Compound  Space group  Case  Method  Result  experimental value
Mn2Fe3Al4  P-3m1  -  PBEsol  unit-cell parameter a 4.077 Å; lattice parameter c 7.407 Å; ρ_calc 6.002 g/cm^3; mean distance to the closest neighbouring atom 2.392 Å; minimum first-shell distance around Al 2.415 Å; longest Al–neighbour distance in the first coordination sphere 2.884 Å  -
SrPb₄Te₅  R3̄m, no. 166  (0001) biaxial strain, ε = +1.6%  PBE0  theoretical Eg^dir 2.101 eV  -
Ti₃Se₄Te₂  P6̄m2, no. 187  using the Mo₃Se₄Te₂ cell parameters  HSE06+D3(BJ)  theoretical energy gap 0.0 eV  -
Ti2Ta3Hf3  Immm  -  SevenNet-0 (machine-learned potential)  formation energy from the elements 0.1 eV atom⁻¹  -
ZnPdRuMg₂  Imm2, no. 44  -  r²SCAN  volume per atom 17 Å³/atom  -
Au₆PdMg  I4/mmm, no. 139  -  TPSS  volume per atom 17 Å³/atom  -
Sr3SiO  Pnma  -2.4% biaxial strain in the (001) plane  r²SCAN  unit-cell parameter a 6.981 Å; cell parameter along the b axis 9.866 Å; lattice parameter c 7.241 Å; ρ_calc 4.088 g/cm^3; mean distance to the closest neighbouring atom 2.649 Å; minimum first-shell distance around Si 3.164 Å  Sr3SiO (Pnma): a = 7.117 Å (structure determination, on the paper's own axes)
LuYO₃  R3̄c, no. 167  -  r²SCAN  formation energy from the elements -3.7 eV atom⁻¹  -